Computed values

## β-mercuric sulfide, +1.2% strain applied along the [110] axis
Stillinger-Weber (force field) results
atomic volume: 25.2 Å3/atom
expt.: unstrained HgS (F-43m): volume 25.05 Å³/atom (diffraction)

## 15R-silicon carbide in R3m, No. 160, +0.8% strain applied along the [1-100] axis
r2SCAN meta-GGA results
atomic volume: 10.4 Å3/atom
expt.: unstrained SiC (P3m1): volume 10.34 Å³/atom (diffraction)

## Sc3RhCo2 in I4/mmm, at 1.5 GPa
DFT (PBEsol) results
computed band gap: 0.00 eV

## LaIrSbO6 in P312, No. 149, keeping the LaTaSbO6 lattice
DFT (PBEsol) results
DOS near E_F (about ±0.2 eV): 0.534 states/eV per atom
spin polarization ratio near the Fermi energy: -73.50 %
largest atomic spin magnetic moment: 0.618 μB

## Ti5C2N3 in Immm, +3% biaxial strain in the (001) plane
optB86b-vdW results
DOS near E_F (about ±0.2 eV): 0.372 states/eV per atom

## C8O4S2 in Pnnm, No. 58, keeping the C8O4Se2 lattice
rVV10 results
harmonic mean of the directional hole effective masses: 1.456 m₀

## Lu2CCl2 in R-3m, No. 166, under 2 GPa
PBEsol+D3(BJ) results
harmonic mean of the directional hole effective masses: 0.839 m₀

## Ru8Ag in I4/mmm, No. 139
MACE-MPA-0 (machine-learned potential) results
elastic constant C44: 170.2 GPa
VRH Poisson's ratio: 0.262
polycrystalline longitudinal sound velocity: 5.924 km/s
transverse acoustic velocity v_T in polycrystalline form: 3.364 km/s
Debye temperature derived from elastic moduli: 458.6 K

## Cr4Co2CAs in P-3m1, No. 164
r2SCAN meta-GGA results
remark: without LO-TO splitting
highest phonon wavenumber at q = 0 (without LO–TO splitting): 723 cm-1

## Nb5WMo4 in P4/mmm, No. 123
PET-OMat-S (machine-learned potential) results
atomic volume: 17.0 Å3/atom

## open-framework silicon (Si24) in Cmcm, No. 63
B3PW91 results
computed minimum direct energy gap: 1.595 eV
expt.: smallest direct gap 1.39 eV (powder, optical absorption edge)

## HgSnBi2 in P4_2/mmc, No. 131
r2SCAN meta-GGA results
atomic volume: 28.8 Å3/atom

## Hf3VC3N in R3m, No. 160
r2SCAN meta-GGA results
DOS near E_F (about ±0.2 eV): 0.197 states/eV per atom

## Tl2GaAl2N5 in I-4m2
DFT (PBEsol) results
atomic volume: 13.1 Å3/atom

## Ti2TaNb5 in P42/mmc
PET-MAD-S 1.6 (machine-learned potential) results
polycrystalline shear modulus in the Voigt-Reuss-Hill approximation: 15.36 GPa
E_VRH: 44.19 GPa
elastic constant C11: 135.7 GPa
elastic constant C12: 109.5 GPa
elastic constant C13: 110.5 GPa
elastic constant C33: 139.5 GPa

## Pb2VMo2Se10 in P-3m1, on the lattice of Sn2VMo2Se10
rVV10 results
average nearest-neighbour interatomic distance: 2.706 Å
avg. NN distance at the Pb site (6 neighbors): 3.000 Å